Calculated properties

r2SCAN meta-GGA run on CeOF2 in Pnma, orthorhombic finished: modulus of rigidity = 38 GPa, modulus of elasticity = 96 GPa
r2SCAN meta-GGA run on NaGa2AlF6 (sodium gallium aluminum fluoride) in Fm-3m, cubic finished: volume = 13 Å3/atom
r²SCAN0 run on MgBeF4 (magnesium beryllium fluoride) in I41/a, tetragonal finished: theoretical band gap Eg = 11.8 eV
r2SCAN meta-GGA run on BeAlF5 (beryllium aluminum fluoride) in P4/n, tetragonal finished: ΔEf = -3.7 eV per atom
r2SCAN meta-GGA run on Hf-Zr compound HfZr5 in Pmmm, orthorhombic finished: magnetization M = 0.0 μB/atom
r2SCAN meta-GGA run on TbMnSi (terbium manganese silicide) in P4/nmm, tetragonal (remark: 4f moments left out) finished: maximum on-site magnetic moment = 3.60 Bohr magnetons, μ_0M_s = 0.00 T, unsigned degree of spin polarisation at EF = 0.0 %, energy gain of the FM state over the most stable alternative spin configuration = -177 meV per magnetic atom [measured: ordered moment = 8.45 μB (for Tb, 2 K, neutron powder diffraction)]
r2SCAN meta-GGA run on CeNi3Al6 in P6/mmm finished: maximum on-site magnetic moment = 0.33 Bohr magnetons, μ_0M_s = 0.03 T, unsigned degree of spin polarisation at EF = 30 %, energy gain of the FM state over the most stable alternative spin configuration = 20 meV per magnetic atom
r²SCAN+rVV10 run on Lu3ScTe6 in C2/m finished: magnetization M = 0.0 μB/atom
r²SCAN+rVV10 run on RbAgSe (rubidium silver selenide) in Cmcm, orthorhombic finished: volume = 31 Å3/atom
HSE06 hybrid DFT run on TaO(BO3) in Pmma, orthorhombic finished: ΔEf = -2.8 eV per atom
r2SCAN meta-GGA run on SrBe2TiO5 (strontium beryllium titanium oxide) in R3m, rhombohedral finished: ΔEf = -3.1 eV per atom
DFT (PBE) run on KLuCl4 (potassium lutetium chloride) in P2/c, monoclinic finished: magnetization M = 0.0 μB/atom
r²SCAN+rVV10 run on Tl2BrCl in R-3m, rhombohedral finished: ΔEf = -1.0 eV per atom
r2SCAN meta-GGA run on ScCoSi in P-62m finished: volume = 14 Å3/atom
DFT (PBE) run on CsAu3Se2 in P-3m1 finished: magnetization M = 0.0 μB/atom
r²SCAN+rVV10 run on tetragonal mercury oxide finished: volume = 14 Å3/atom [measured: HgO (Imm2): volume = 16.13 Å³/atom (diffraction)]
r2SCAN meta-GGA run on KLiBeF4 (potassium lithium beryllium fluoride) in P3, trigonal finished: magnetization M = 0.0 μB/atom
DFT (PBE) run on SrAgSb in P63/mmc finished: volume = 29 Å3/atom [measured: volume = 27.93 Å³/atom (diffraction)]
r2SCAN meta-GGA run on Na3PO4 in I-42d finished: volume = 12 Å3/atom
PBE+U run on NaMnVO4 in Cc finished: maximum on-site magnetic moment = 4.13 Bohr magnetons, μ_0M_s = 0.00 T, energy gain of the FM state over the most stable alternative spin configuration = -8 meV per magnetic atom
r2SCAN meta-GGA run on YBiO4 in P2/c finished: theoretical band gap Eg = 1.2 eV
optB86b-vdW run on TmO(OH) in Pmn21, orthorhombic finished: ΔE vs. competing phases = 32 meV/atom
r2SCAN meta-GGA run on SrMn2Sb2 (strontium manganese antimonide) in P-3m1, trigonal finished: volume = 28 Å3/atom
r²SCAN+rVV10 run on Pb2Bi2Se5 (lead bismuth selenide) in P-3m1, trigonal finished: theoretical band gap Eg = 0.7 eV
DFT (PBE) run on YPtAs (yttrium platinum arsenide) in P63mc, hexagonal finished: D_calc = 9.68 g/cm^3, ΔE vs. competing phases = 14 meV/atom, cohesion energy = 5.45 eV per atom, DOS at the Fermi level = 0.25 per eV per atom
HSEsol run on Na2ZnSiS4 in Pna21 finished: magnetization M = 0.0 μB/atom
r2SCAN meta-GGA run on Li2Ni6B (lithium nickel boride) in P4/mmm, tetragonal finished: magnetization M = 0.3 μB/atom
DFT (PBE) run on Sc2H (scandium hydride) in P-3m1, trigonal finished: ΔEf = -0.3 eV per atom
r²SCAN+rVV10 run on MgCdS2 in Cmmm finished: D_calc = 3.36 g/cm^3, cohesion energy = 3.50 eV per atom
r2SCAN meta-GGA run on SrCoCuP2 (strontium cobalt copper phosphide) in P4/nmm, tetragonal finished: incompressibility = 78 GPa
r²SCAN+U run on BaV8O20 (barium vanadium oxide) in P2, monoclinic finished: ΔEf = -2.4 eV per atom
r2SCAN meta-GGA run on LiPSO6 in P1, triclinic finished: volume = 13 Å3/atom